CuNi4Sc [F-43m] was studied in LDA (remark: doubtful: it includes the strain energy of another functional's geometry), where its ΔEf equals -0.33 eV per atom.
AlGa3Te3Se [Cm] (-0.5% biaxial strain in the (001) plane) was studied in HSE06+D3, where its distance from gallium to the furthest atom in its first coordination sphere equals 2.641 angstrom and its lattice strain perpendicular to the (001) planes equals 0.332 %.
Within GGA-PBEsol, HfAgBaLiS4 [P-42c] is found to have a directionally averaged hole effective mass (harmonic mean) of 0.696 m₀ and a 50th-percentile optical transition energy of 5.241 eV.
Within HISS, Ir2Nb3Zr3 [Pmm2] (keeping the Ti3Nb3Ir2 lattice) is found to have a computed E_gap of 0.00 eV.
silica [Ama2] (external pressure of 8 GPa) was studied in MACE-MPA-0 (machine-learned potential), where its average volume per atom equals 12.8 Å^3/atom. As measured, SiO2 (P3221) at ambient pressure has a volume of 12.55 Å³/atom (diffraction).
Within SevenNet-l3i5 (machine-learned potential), Cr6Ti7 [R-3m] is found to have a C44 of 24.24 GPa, a VRH Poisson's ratio of 0.406, an isotropic aggregate VP of 6.044 km/s, an isotropic aggregate VS of 2.403 km/s and a Debye temperature from elastic wave velocities of 332.6 K.
ilmenite-type zinc metastannate [R-3] was studied in PBEsol+D3, where its directionally averaged hole effective mass (harmonic mean) equals 2.204 m₀.
NiPd4Ru4 [I4/mmm] ([001] axis strained uniaxially by +3%) was studied in LDA, where its D(E) averaged from about 0.2 eV below to about 0.2 eV above EF equals 1.510 states/eV per atom.
AlRh3La2 [R-3m] was studied in MACE-MPA-0 (machine-learned potential) (remark: without LO-TO splitting), where its highest Γ-point phonon frequency equals 273 cm⁻¹.
Within PET-OMat-S (machine-learned potential), SnIn2ZnP4 [Amm2] is found to have a relative energy vs. I-42m ordering of 22.37 meV/atom.
In2AuIrLi4 [P-6m2] was studied in vdW-DF-cx (remark: doubtful), where its D(E) averaged from about 0.2 eV below to about 0.2 eV above EF equals 0.402 states/eV per atom.
Within HSE, PdAg3PtNb [Pm] (ordered Pm structure) is found to have a D(E) averaged from about 0.4 eV below to about 0.4 eV above EF of 0.509 states/eV per atom.
Within GW (G0W0@r2SCAN), Ba2SrZr2TiO9 [P-3m1] (on the lattice of Ba2SrZr2PbO9) is found to have a computed E_gap of 4.03 eV.
Within LDA, Co [Fm-3m] (-2% uniaxial strain along [001]) is found to have a net magnetic moment μ of 1.49 μB per atom. Experimentally, unstrained Co (fcc, Fm-3m) has a saturation moment per atom of 1.7 μB (approximate value).
Within HSE, Ni2Ru4Lu5Y [I4/mmm] (external pressure of 4.5 GPa) is found to have an average volume per atom of 17.8 Å^3/atom.
FeRu2V5 [I4/mmm] (under uniaxial strain of +2% in the [001] direction, other dimensions fixed) was studied in LDA, where its computed E_gap equals 0.00 eV.
Within r²SCAN, Al4Ga3In3P6As4 [Cm] is found to have a directionally averaged hole effective mass (harmonic mean) of 0.259 m₀.
Within SevenNet-0+D3(BJ) (machine-learned potential), C8H7PO2 [P21] (remark: doubtful: it relaxed to a cell whose proportions differ from the given one's by over 8%) is found to have a ΔEf of -0.20 eV per atom.
Within r²SCAN, Rb2K2MgP2 [R-3m] is found to have a computed E_gap of 0.78 eV.
CoRu9 [P-6m2] was studied in PET-OMat-S (machine-learned potential), where its C44 equals 146.9 GPa, its VRH Poisson's ratio equals 0.249, its isotropic aggregate VP equals 6.477 km/s, its isotropic aggregate VS equals 3.745 km/s and its Debye temperature from elastic wave velocities equals 519.6 K.
C3H8ClNO4 [P21/c] (external pressure of 2 GPa) was studied in r2SCAN+D3(BJ) (remark: doubtful), where its directionally averaged hole effective mass (harmonic mean) equals 4.058 m₀.
Within OFR2, FeNi7B4 [Cmm2] (+3% shear strain between [001] and [010]) is found to have a net magnetic moment μ of 0.18 μB per atom.
BiSc4S3 [I4/mmm] ([110] axis strained uniaxially by -1%) was studied in LDA, where its D(E) averaged from about 0.2 eV below to about 0.2 eV above EF equals 0.492 states/eV per atom.
NbAg2 [P6/mmm] was studied in HSE, where its C13 equals 53.60 GPa, its C44 equals 38.31 GPa, its VRH Poisson's ratio equals 0.297, its isotropic aggregate VP equals 4.804 km/s, its isotropic aggregate VS equals 2.580 km/s and its Debye temperature from elastic wave velocities equals 332.7 K.
Within PET-OMAD-S+D3(BJ) (machine-learned potential), Cs2HI [P4/mbm] (ε_biax = +1% in the (001) plane, all other strains zero) is found to have a strain energy per atom of 0.643 meV/atom and a mean in-plane stress (negative in compression) of 0.271 GPa.
Within PET-OMat-S (machine-learned potential), Ni3Sb [Pm-3m] is found to have an isotropic aggregate VP of 5.119 km/s, an isotropic aggregate VS of 2.569 km/s and a Debye temperature from elastic wave velocities of 365.9 K.
GaScN2 [P3m1] was studied in GGA-PBEsol, where its effective mass of electrons equals 0.21 m₀.
Ir7Sb [Fm-3m] was studied in GFN1-xTB (tight binding), where its bulk modulus B0 equals 217 GPa.
Within MS1, manganese [Im-3m] (external pressure of 10 GPa) (remark: doubtful) is found to have a net magnetic moment μ of 0.00 μB per atom.
Ir2Mo5VZr4 [Amm2] was studied in PBEsol+DMFT, where its largest paramagnetic-state d-shell local moment at long times equals 0.218 μ_B, its instantaneous d-shell moment (maximum over sites) equals 1.874 μ_B and its quasiparticle mass enhancement factor m*/mb equals 1.084.
Within r²SCAN, AlPtLi2 [F-43m] is found to have a bulk modulus B0 of 90 GPa.
Within r²SCAN, Ni2Y2CGe2 [C2/m] (external pressure of 12 GPa) is found to have a length of lattice vector a of 10.45 angstrom, a b of 3.849 angstrom, a length of lattice vector c of 6.613 angstrom, a density ρ of 7.208 g cm⁻³, an avg. NN distance rNN of 2.136 angstrom and a shortest center-to-vertex distance in the Ge coordination polyhedron of 2.289 angstrom.